First-principles data

We ran DFT (PBEsol) on chalcopyrite CdSnAs2 (space group #122) (biaxial ε_∥ = +1.5%, (001) plane) and found that its total energy per atom referenced to zero strain is 2.423 meV atom⁻¹ and its ⟨σ_∥⟩ (tension positive) is 0.956 GPa.
We ran DFT (PBEsol) on rhombohedral SrCa2Ga4O9 (space group #155) and found that its enthalpy of formation is -2.3 eV/atom.
When trigonal ordered Sr0.25Ca0.75Ni (space group #156) is calculated with PET-OMat-S (machine-learned potential), the V/N is 26 Å^3/atom.
We ran r2SCAN+D3(BJ) on IBr3 (space group P-1) and found that its hole conductivity effective mass (directional harmonic mean) is 1.785 m_e.
We ran PET-OMAD-S (machine-learned potential) on ZrNbGa (space group I4/mmm) (+2% uniaxial strain along [110]) and found that its V/N is 19 Å^3/atom.
We ran DFT (PBEsol) on tetragonal CoCu2 (space group #139) and found that its density of states N(E) averaged over approximately E_F ± 0.2 eV is 0.851 states/eV per atom, its mean magnitude of the group velocity on the Fermi surface is 3.423 10⁵ m/s, its spin polarisation near the Fermi level is -59.87 % and its largest single-site spin moment (m_max) is 1.571 Bohr magnetons.
We ran r2SCAN+rVV10 on trigonal MnN2Se2 (space group #164) (biaxial ε_∥ = -1.5%, (0001) plane) and found that its density of states N(E) averaged over approximately E_F ± 0.2 eV is 0.160 states/eV per atom, its spin polarisation near the Fermi level is 87.30 %, its largest single-site spin moment (m_max) is 3.299 Bohr magnetons, its total energy per atom referenced to zero strain is 2.672 meV atom⁻¹ and its ⟨σ_∥⟩ (tension positive) is -1.039 GPa.
We ran PET-MAD-S 1.6 (machine-learned potential) on hexagonal La3RhZn3Sn2 (space group #189) and found that its lowest q = 0 optical phonon frequency ν_opt (minus sign if imaginary) is 63.33 cm⁻¹.
When monoclinic Ti4N3SO (space group #8) (biaxial ε_∥ = +1.6%, (001) plane) is calculated with PET-OMat-S (machine-learned potential), the total energy per atom referenced to zero strain is 6.649 meV atom⁻¹ and the ⟨σ_∥⟩ (tension positive) is 5.325 GPa.
We ran PET-OMat-S (machine-learned potential) on PtSn4 (space group Ccce) and found that its V/N is 25 Å^3/atom. In experiments on it, the volume is 23.39 Å³/atom (diffraction).
We ran revTPSS on orthorhombic Cd4AsSe2I (space group #39) (remark: doubtful: the gap is so narrow that the bands may be crossed or inverted) and found that its calculated bandgap is 0.1 eV.
We ran optB88-vdW on TaNb2Ni2Al7 (space group Cm) (+2% biaxial strain in the (100) plane) and found that its density of states N(E) averaged over approximately E_F ± 0.4 eV is 0.637 states/eV per atom.
We ran DFT (PBEsol) on cubic WCo7 (space group #225) and found that its net magnetic moment μ is 1.0 μ_B/atom.
We ran SCAN on cubic Ba2LaCoO6 (space group #225) and found that its density of states N(E) averaged over approximately E_F ± 0.2 eV is 0.556 states/eV per atom, its spin polarisation near the Fermi level is -99.96 % and its largest single-site spin moment (m_max) is 1.350 Bohr magnetons.
When NbRu (space group Pm-3m) (on the lattice of VRu) is calculated with r2SCAN meta-GGA, the density of states N(E) averaged over approximately E_F ± 0.2 eV is 1.111 states/eV per atom, the mean magnitude of the group velocity on the Fermi surface is 4.337 10⁵ m/s, the elastic constant C12 is 518.1 GPa and the elastic constant C44 is 137.7 GPa.
We ran DFT-LDA on orthorhombic ordered Sc0.2In0.6Al0.2N (space group #44) and found that its calculated smallest valence-to-conduction band gap at the same k-point is 0.639 eV.